crystal  space group  system  measured  functional  remark  result
Ni3Sn-type lanthanum trialuminide  -  H interstitial (H_i)  -  DFT-r2SCAN  -  H–host binding energy for a single guest atom 0.15 eV; relaxation volume of one H interstitial -0.3 Å^3; change in total magnetization of the cell upon insertion of one H atom 0.00 μ_B
La2HfSe5  Pbam  -  -  DFT-r2SCAN  -  formation energy per atom -2.03 eV atom⁻¹
rubidium iodate  I-43m  -  -  DFT-r2SCAN  no self-trapped carrier was found  self-trapping energy EST of a hole 0.00 eV
STF-framework SiGeO4 at a temperature of 375 K and a pressure of 6 bar  -  N2 containing 10% SF6, depressurized to 0.02 bar  -  VASP (PBE-D3)  -  working capacity 0.266 mmol/g; fraction released 36.6 %
CsPbF3  R3c  -  volume 21.84 Å³/atom (diffraction)  DFT-r2SCAN  -  average volume per atom 22.1 Å^3/atom
Ca2TeI2  R-3m  -  -  r2SCAN+rVV10  -  average volume per atom 36.9 Å^3/atom
TmCuSi  P-6m2  nonmagnetic calculation  -  DFT-r2SCAN  4f levels left out  calculated band gap Eg 0.00 eV
Th2BiSb3  P-4m2  (110) slab  -  r2SCAN+rVV10  -  surface formation energy 0.99 J m-2
F (CN = 3) in HfO2 (t = 3 nm) on a SiO2 IL (tIL = 1.6 nm, dipole = −0.2 V)  -  -  -  HSE06 trap levels in a Markov noise model with charge-sheet steps  -  random telegraph noise as log₁₀(RTN/µV) 2.26
defect chalcopyrite mercury thiogallate  I-4  -  density 4.9 g/cm³  r2SCAN+rVV10  -  crystal density 4.96 g/cm^3; ΔE vs. competing phases -26 meV/atom; cohesive energy per atom 3.41 eV atom⁻¹
post-aragonite barium carbonate  -  -  BaCO3 (Pnma): formation enthalpy -1213 kJ/mol, or -2.514 eV/atom (298 K)  DFT-r2SCAN  -  formation energy per atom -2.40 eV atom⁻¹
L10 CuAu  -  (101) slab  -  DFT-r2SCAN  -  workfunction 4.97 eV